With PET-OMAD-S (machine-learned potential), we obtain for In4GaSb5 (R3m) a compression modulus of 42 GPa.

Calculations on wurtzite aluminium antimonide (P6$_{3}$mc, No. 186) ((0001)-plane biaxial strain: +0.75%) with GW (G0W0 from PBE) yield a calculated smallest direct gap of 1.585 eV. When unstrained AlSb (F-43m) is measured, the smallest direct gap is 2.22 eV.

Calculations on NaLiSc$_{2}$Se$_{4}$ (P4/mmm, No. 123) with PET-OMAD-S (machine-learned potential) yield a C$_{44}$ of 28.32 GPa.

With DFT-PBE, we obtain for Ru2GeSi (P4/mmm) a ρ of 9.426 g/cm^3, a mean nearest-neighbour distance of 2.588 Å, a lattice constant a of 4.227 Å, a lattice parameter c of 2.986 Å and an average distance from the Ru site to its 8 nearest neighbors of 2.588 Å.

Calculations on InOBr (Pmmn) (+1.5% uniaxial strain along [010]) with vdW-DF-cx yield a V/N of 22.2 Å³/atom.

With DFT-r2SCAN, we obtain for Cs3ZnCl5 (I4/mcm) (remark: doubtful) a hole effective mass (harmonic mean over directions) of 2.323 mₑ.

Calculations on Hf$_{2}$VCN$_{2}$ (P3m1, No. 156) (constrained to the Hf$_{2}$ZrCN$_{2}$ lattice) with TPSS yield a density of states within about 0.2 eV of the Fermi energy of 0.448 states/eV per atom.

Calculations on tetragonal germanium disulphide (I-42d, No. 122) with DFT-PBEsol yield a hole effective mass (harmonic mean over directions) of 0.573 mₑ.